First-principles data

[DFT (r2SCAN)] HfMoCN (P3m1): density = 10.98 g/cm³, mean distance to the nearest neighbour = 2.223 Å, lattice constant a = 3.041 Å, lattice constant c = 11.35 Å, mean distance from the Hf site to its 6 nearest neighbours = 2.298 Å
[DFT (PBEsol)] VFeCoPd (Pmmm) (remark: doubtful): bulk modulus = 215 GPa
[revTPSS] ScZrBi (I4/mmm), -4.5% equibiaxial strain in (110): calculated band gap = 0.00 eV
[GW (G₀W₀@r2SCAN)] CsMg3ZnPAs2 (Pmm2), -0.5% equibiaxial strain in (010): calculated smallest direct gap = 1.975 eV, median energy of the optical transitions = 5.039 eV
[DFT (PBEsol)] CuNi2IO6 (R3): calculated band gap = 0.00 eV
[MACE-MPA-0 (machine-learned potential)] SrIr2In9 (P6/mmm), -2.4% equibiaxial strain in (11-20): energy relative to the unstrained cell = 5.064 meV/atom, mean in-plane stress, positive in tension = -1.421 GPa
[DFT (r2SCAN)] magnesium antimonate (MgSb2O6) (P-421m), at the lattice parameters of MgBi2O6: calculated smallest direct gap = 0.244 eV; vs lab value: unstrained MgSb2O6 (P42/mnm): band gap 4.05 eV (powder, UV-vis diffuse reflectance)
[DFT (r2SCAN)] MnNi2Al3 (P4/mmm): calculated band gap = 0.00 eV
[evGW0@PBEsol] Cd3Be2Se4Te (Imm2): calculated band gap = 1.56 eV
[DFT (PBEsol)] Ba3RhC3N3 (P63/m), external pressure of 4 GPa: volume = 19.6 Å³ per atom
[r2SCAN+D3(BJ)] CH7F5N6O2S (P-1) (remark: without LO-TO splitting): highest zone-center phonon = 3675 cm⁻¹
[hybrid DFT (HSE06)] Mn2Pt3Au3 (Pmmm): volume = 16.0 Å³ per atom